First-principles data

According to PBEsol, ordered Ta0.5Nb0.5P in Imm2 has an average volume per atom of 15.5 Å^3/atom.
According to PBEsol, YPt2InSb in P4/nmm has an average volume per atom of 22.0 Å^3/atom.
At the PET-OMat-S+D3(BJ) (machine-learned potential) level, ordered Cd0.5Zn0.5S0.5Se0.5 in P3m1 shows an average volume per atom of 23.9 Å^3/atom.
At the MACE-MPA-0 (machine-learned potential) level, TiNbCo4 in F-43m (+3.6% biaxial strain in the (111) plane) shows an average volume per atom of 13.1 Å^3/atom.
At the r²SCAN level, HfTi2SiO8 in Pmmm (at 5 GPa) shows an average volume per atom of 10.2 Å^3/atom.
According to PET-MAD-S 1.6 (machine-learned potential), rocksalt PbTe has an average volume per atom of 35.1 Å^3/atom. In experiments on it, the volume is 29.18 Å³/atom (diffraction).
At the PET-OMAD-S (machine-learned potential) level, ordered Zr0.5Hf0.5O2 in P-4m2 (at 9 GPa) shows an average volume per atom of 10.5 Å^3/atom.
At the r²SCAN level, SnGe2S3 in P4/mmm shows an average volume per atom of 21.4 Å^3/atom.
At the r²SCAN level, ordered Mg0.5Zn0.5Te in P3m1 shows an average volume per atom of 31.2 Å^3/atom.
At the PBEsol level, YSc5N6 in P-3m1 (-1.2% biaxial strain in the (0001) plane) shows an average volume per atom of 11.5 Å^3/atom.
At the PBEsol level, CuAgCr2Ti2S8 in Imm2 (+1% uniaxial strain along [100]) shows an average volume per atom of 17.6 Å^3/atom.
At the PBEsol level, In7N4P3 in R3m shows an average volume per atom of 19.3 Å^3/atom.
According to PBEsol, PdNi2 in P63/mmc has an average volume per atom of 12.1 Å^3/atom.
According to PET-OMat-S (machine-learned potential), Ta5NbC3N3 in Imm2 has an average volume per atom of 11.9 Å^3/atom.
According to PBE, Si2CGe in P-4m2 has an average volume per atom of 15.3 Å^3/atom.
At the PET-MAD-S 1.6 (machine-learned potential) level, C15 NbCo2 in Fd-3m (-1% biaxial strain in the (001) plane) shows an average volume per atom of 12.2 Å^3/atom. In the lab, unstrained NbCo2 (Fd-3m) shows a volume of 12.95 Å³/atom (diffraction).
At the PBE level, YPb3 in Pm-3m (at 10 GPa) shows an average volume per atom of 25.4 Å^3/atom. In experiments on YPb3 (Pm-3m) at ambient pressure, the volume is 28.05 Å³/atom (diffraction).
According to PBEsol, FePtNi in P3m1 (+1.6% biaxial strain in the (11-20) plane) has an average volume per atom of 12.8 Å^3/atom.
According to PBEsol, MnSiN2 in Pna21 (no spin) has an average volume per atom of 9.4 Å^3/atom. Experiment gives MnSiN2 (Pna21) a volume of 10.89 Å³/atom (diffraction).
According to MACE-MPA-0 (machine-learned potential), Li2Cr2CS in P4mm has an average volume per atom of 12.9 Å^3/atom.
At the PBEsol level, pyrite-type PdSe2 (-1.5% biaxial strain in the (110) plane) shows an average volume per atom of 19.7 Å^3/atom. Measurements on unstrained PdSe2 (Pbca) find a volume of 21.20 Å³/atom (diffraction).
At the PET-OMAD-S (machine-learned potential) level, ordered In0.5Ga0.5Se in I222 shows an average volume per atom of 24.4 Å^3/atom.
At the PW91 level, In3GaAs3Bi in Amm2 shows an average volume per atom of 30.4 Å^3/atom.
At the PBEsol level, ZrTiSn2 in Pmn21 shows an average volume per atom of 21.0 Å^3/atom.
At the MACE-MPA-0 (machine-learned potential) level, Mn2PtGa in Pmmm (-1% uniaxial strain along [010]) shows an average volume per atom of 14.3 Å^3/atom.
According to r²SCAN, LiRh in P-6m2 has an average volume per atom of 13.3 Å^3/atom.
At the CHGNet 0.3.0 (machine-learned potential) level, TaGe in Cmmm shows an average volume per atom of 20.0 Å^3/atom.
At the LDA level, B2 CoAl in Pm-3m shows an average volume per atom of 10.9 Å^3/atom.
At the MACE-MPA-0 (machine-learned potential) level, Pt2GaAl2 in P3m1 shows an average volume per atom of 16.3 Å^3/atom.
At the PBEsol level, Sc2InN3 in C2/m (-1.5% uniaxial strain along [001]) shows an average volume per atom of 11.6 Å^3/atom.
At the PET-OMAD-S (machine-learned potential) level, Au2Ag3Pd3In2 in Pm (Pm order with 42% unlike pairs) shows an average volume per atom of 16.9 Å^3/atom.
According to PBEsol, TiW in R-3m has an average volume per atom of 16.1 Å^3/atom.